Calculated properties

compound; symmetry; functional; volume [Å³/atom]; experiment
tetragonal cobalt(II) selenide; P4/nmm; r²SCAN; 20; CoSe (P63/mmc): volume 15.12 Å³/atom (diffraction)
CuVO2; R-3m; r²SCAN; 11; -
lithium nitridoferrate(II); P1̄; r²SCAN; 11; -
Cs₁₂Cu₁₁O₁₂; C2; r²SCAN; 26; -